Computed values

## Rb$_2$Au$_2$I$_5$Cl (Cm, monoclinic), -2% biaxial strain in the (100) plane
DFT-r2SCAN results
unit cell dimension a: 13.54 Å
b-axis lattice constant: 7.874 Å
c lattice constant: 8.456 Å
density ρ: 5.308 g/cc
mean NN distance: 2.768 Å
minimum first-shell distance around Cl: 2.347 Å

## Bi2Sb2SeS3Te2, sheet
DFT-PBE results
unit cell dimension a: 4.146 Å
b-axis lattice constant: 7.182 Å
mean NN distance: 2.807 Å
height difference Δz between the highest and lowest atoms: 7.171 Å

## MgGeN2 (P3m1), at 8 GPa
DFT-PBEsol results
unit cell dimension a: 3.155 Å
c lattice constant: 5.279 Å
density ρ: 4.561 g/cc
mean NN distance: 1.852 Å
maximum first-shell N–neighbour separation r$_{max}$: 2.090 Å
relative change in volume ΔV/V$_0$: -4.994 %
experiment: MgGeN2 (Pna21) at ambient pressure: density 4.41 g/cm³ (X-ray density, X-ray powder diffraction)

## alpha-cristobalite SiO2 (P41212)
DFT-r2SCAN results
unit cell dimension a: 4.990 Å
c lattice constant: 6.932 Å
density ρ: 2.312 g/cc
mean NN distance: 1.612 Å
shortest Si nearest-neighbor distance: 1.612 Å
experiment: a = 4.98, c = 6.95 Å (α-cristobalite), density 2.3 g/cm³ (low cristobalite, 296 K)

## anhydrite II (CaSO$_4$), -1.5% biaxial strain in the (010) plane
DFT-PBEsol results
unit cell dimension a: 6.889 Å
b-axis lattice constant: 6.233 Å
c lattice constant: 6.898 Å
density ρ: 3.053 g/cc
mean NN distance: 1.618 Å
minimum first-shell distance around S: 1.482 Å
experiment: CaSO4 (Cmcm): a = 6.992, b = 6.241, c = 7 Å (diffraction, on the paper's own axes); unstrained CaSO4 (orthorhombic, Cmcm): density 2.96 g/cm³ (298 K)

## VW$_3$Ge$_4$Si$_4$ (Imm2, orthorhombic), at 7.5 GPa
DFT-PBE results
unit cell dimension a: 4.564 Å
b-axis lattice constant: 9.130 Å
c lattice constant: 7.987 Å
density ρ: 10.03 g/cc
mean NN distance: 2.602 Å
minimum first-shell distance around W: 2.610 Å

## PdNb$_2$S$_3$Se$_3$ (Cm, monoclinic), +0.8% uniaxial strain along [010]
PBE+D3(BJ) results
unit cell dimension a: 11.97 Å
b-axis lattice constant: 3.305 Å
c lattice constant: 10.05 Å
density ρ: 5.789 g/cc
mean NN distance: 2.460 Å
minimum first-shell distance around Se: 2.451 Å

## Ag$_3$Cu$_3$Sn$_2$ intermetallic (Pm, monoclinic)
DFT-PBEsol results
unit cell dimension a: 5.071 Å
b-axis lattice constant: 4.519 Å
c lattice constant: 5.616 Å
density ρ: 9.703 g/cc
mean NN distance: 2.734 Å
conventional unit cell angle β: 91.56 deg

## strontium niobium oxide Sr$_2$Nb$_2$O$_7$ (Cmc2$_1$, orthorhombic)
DFT-PBEsol results
unit cell dimension a: 3.952 Å
b-axis lattice constant: 26.87 Å
c lattice constant: 5.689 Å
density ρ: 5.201 g/cc
mean NN distance: 2.013 Å
experiment: a = 3.933, b = 26.726, c = 5.683 Å (on the paper's own axes), density 5.206 g/cm³ (from XRD lattice parameters)

## TiPtSe4 (P2/m), at 8 GPa
r2SCAN+D3(BJ) results
unit cell dimension a: 5.398 Å
b-axis lattice constant: 3.575 Å
c lattice constant: 5.929 Å
density ρ: 8.114 g/cc
mean NN distance: 2.500 Å
minimum first-shell distance around Pt: 2.486 Å

## KCo2O3 (R-3m)
PBE+U results
unit cell dimension a: 5.723 Å
c lattice constant: 18.56 Å

## Cr$_4$CN$_3$ (Pm$\bar{3}$m, cubic), at 7.5 GPa
DFT-PBEsol results
unit cell dimension a: 4.012 Å
density ρ: 6.739 g/cc
mean NN distance: 2.006 Å
⟨d⟩ from the Cr site to its 6 NNs: 2.006 Å